Simulation summary

According to PET-OMat-S (machine-learned potential), Zr3GaC in Pm-3m has a cell volume per atom of 18.3 Å^3/atom.
At the MACE-MPA-0 (machine-learned potential) level, CaZrO3 in R-3c shows a cell volume per atom of 13.6 Å^3/atom. In the lab, CaZrO3 (Pm-3m) shows a volume of 12.99 Å³/atom (diffraction).
At the WC level, BaPtSi3 in I4mm (-4.5% biaxial strain in the (001) plane) shows a cell volume per atom of 18.4 Å^3/atom.
According to r2SCAN, Cs2NpCl6 in Fm-3m has a cell volume per atom of 33.7 Å^3/atom.
At the r²SCAN+rVV10 level, PdCo3SiGe3 in Cm (-1.6% biaxial strain in the (100) plane) shows a cell volume per atom of 13.2 Å^3/atom.
At the optB86b-vdW level, Pd2NiSn in P4/mmm shows a cell volume per atom of 15.0 Å^3/atom.
According to PBEsol, Ag7Pd2Sn2Sb in P-3m1 (at 12 GPa) has a cell volume per atom of 16.3 Å^3/atom.
According to EAM (force field), PtCu5Al4 in P3m1 has a cell volume per atom of 14.0 Å^3/atom.
At the rev-vdW-DF2 level, V2WMoS8 in Imm2 shows a cell volume per atom of 17.5 Å^3/atom.
At the PBEsol level, Na2AlNiO4 in P2/m (remark: not the ground state) shows a cell volume per atom of 9.6 Å^3/atom.
At the Stillinger-Weber (force field) level, Cd6S5Se in R3m (at 0.5 GPa) shows a cell volume per atom of 25.1 Å^3/atom.
According to SOGGA, CaIrAl4Si2 in P4/mmm has a cell volume per atom of 17.7 Å^3/atom.